First-principles data

## HfZrRu2As2 (P-4m2)
PET-OMAD-S (machine-learned potential) results
formation energy: -0.55 eV/atom

## Al<sub>4</sub>Cu<sub>3</sub>Pt (P4/mmm)
SOGGA results
D(E) averaged from about 0.2 eV below to about 0.2 eV above E<sub>F</sub>: 0.260 states/eV per atom

## Ag<sub>2</sub>SeSnTe<sub>2</sub> (Cmc2<sub>1</sub>)
PET-OMat-S (machine-learned potential) results
remark: without LO-TO splitting
ω<sub>max</sub>(Γ): 184 cm^-1

## MgSe<sub>5</sub>Sr<sub>4</sub> (R-3m)
PET-OMAD-S (machine-learned potential) results
remark: without LO-TO splitting
ω<sub>max</sub>(Γ): 253 cm^-1

## Tl2BaSn2Te4 (C2/m), +3% uniaxial strain along [010], other dimensions held
r²SCAN+rVV10 results
computed lowest direct bandgap: 0.951 eV

## Al<sub>4</sub>Au<sub>3</sub>Ca<sub>2</sub>Pt<sub>3</sub> (Cmmm)
PET-OMAD-S (machine-learned potential) results
mean atomic volume: 18.2 Å3/atom

## OZn, +2.4% biaxial strain in the (10-10) plane
rigid-ion Morse (force field) results
minimum optical phonon frequency ω<sub>min</sub> at the Γ point (imaginary modes negative): 102.5 cm^-1

## Pb3Ge5 (R3m)
DFT (PBEsol) results
mean atomic volume: 27.8 Å3/atom

## L12 Rh<sub>3</sub>V, +1.5% uniaxial strain along [111], other dimensions held
DFT (PBEsol) results
D(E) averaged from about 0.2 eV below to about 0.2 eV above E<sub>F</sub>: 0.599 states/eV per atom
avg. Fermi velocity v<sub>F</sub>: 4.820 10⁵ m/s
energy relative to the unstrained structure: 5.201 meV/atom
axial stress under uniaxial loading (tensile positive): 8.205 GPa

## CoSb2 (I4/mcm)
DFT-LDA results
mean atomic volume: 18.6 Å3/atom

## Sc2InY3N6 (P-3m1)
WC results
computed lowest direct bandgap: 1.032 eV

## PbZn3SSe3 (Pmm2)
DFT-LDA results
minimum optical phonon frequency ω<sub>min</sub> at the Γ point (imaginary modes negative): 10.44 cm^-1

## GeBiTe2Se (C2)
r²SCAN+D3(BJ) results
mean atomic volume: 32.3 Å3/atom

## Cd<sub>3</sub>Se<sub>2</sub>Te (P3m1), +1.5% biaxial strain in the (0001) plane
hybrid DFT (HSE06) results
perpendicular strain ε<sub>⊥</sub> along the (0001) normal: -1.217 %

## Rh<sub>9</sub>Ta<sub>2</sub>Zr (P-3m1), -1% uniaxial strain along [11-20]
PET-OMat-S (machine-learned potential) results
mean atomic volume: 14.9 Å3/atom

## GeKSb (P3m1)
DFT (PBEsol) results
remark: without LO-TO splitting
ω<sub>max</sub>(Γ): 216 cm^-1

## Sc3Ru2Tl (P4/mmm), on the lattice of Sc3Ru2Al
SG4 results
computed bandgap energy: 0.00 eV

## RuTi<sub>2</sub>Zr (P4mm)
DFT (PBEsol) results
remark: without LO-TO splitting
ω<sub>max</sub>(Γ): 279 cm^-1

## K<sub>2</sub>PdSe<sub>2</sub> (Cmc2<sub>1</sub>), on the lattice of K2PdS2
hybrid DFT (HSE06) results
computed bandgap energy: 2.12 eV

## ZnSc2Hf (P4/mmm)
DFT (PBEsol) results
intrinsic resistivity at 300 K: 80.1 μΩ-cm

## HfRuSi<sub>2</sub>Ti (I-4m2)
DFT (PBEsol) results
D(E) averaged from about 0.2 eV below to about 0.2 eV above E<sub>F</sub>: 0.557 states/eV per atom
arithmetic mean of the Voigt and Reuss shear moduli: 57.59 GPa
VRH Young's modulus: 156.1 GPa
C<sub>11</sub>: 228.4 GPa
C<sub>12</sub>: 145.9 GPa
C<sub>13</sub>: 143.1 GPa

## Mn2FeAl (P4/mmm), on the lattice of Mn2FeGa
PBEsol+SOC results
computed bandgap energy: 0.00 eV

## RbCa3ZnPAs2 (Pmm2)
DFT (r2SCAN) results
electron band mass: 0.25 mₑ

## BeS<sub>2</sub>Zn (P3m1)
DFT (r2SCAN) results
hole conductivity effective mass (directional harmonic mean): 0.577 mₑ

## SrIrGe2 (R-3m), +2.25% biaxial strain in the (0001) plane
DFT (r2SCAN) results
mean atomic volume: 21.8 Å3/atom

## BaMg<sub>5</sub>P<sub>4</sub> (P-3m1), +1.5% uniaxial strain along [1-100]
hybrid DFT (HSE06) results
computed lowest direct bandgap: 2.198 eV

## wurtzite BeO (P63mc), -2% biaxial strain in the (10-10) plane
MS-B86bl results
mean atomic volume: 6.8 Å3/atom
lab value: unstrained BeO (P63mc): volume = 6.90 Å³/atom (diffraction)

## BeCdGeTe4 (I-4)
DFT (r2SCAN) results
remark: without LO-TO splitting
ω<sub>max</sub>(Γ): 436 cm^-1

## Ba<sub>2</sub>Ca<sub>6</sub>LaSr<sub>3</sub> (I4mm)
DFT (PBEsol) results
speed of sound (shear waves, polycrystal): 1.657 km/s
Debye temperature from elastic constants: 154.2 K

## BaLa2O4 (Cmcm)
r²SCAN+rVV10 results
remark: doubtful: it includes the strain energy of another functional's geometry
formation energy: -3.45 eV/atom

## B2 RuV
DFT-LDA results
D(E) averaged from about 0.4 eV below to about 0.4 eV above E<sub>F</sub>: 1.584 states/eV per atom

## InO<sub>2</sub>Sn (R-3m)
DFT-LDA results
D(E) averaged from about 0.2 eV below to about 0.2 eV above E<sub>F</sub>: 0.124 states/eV per atom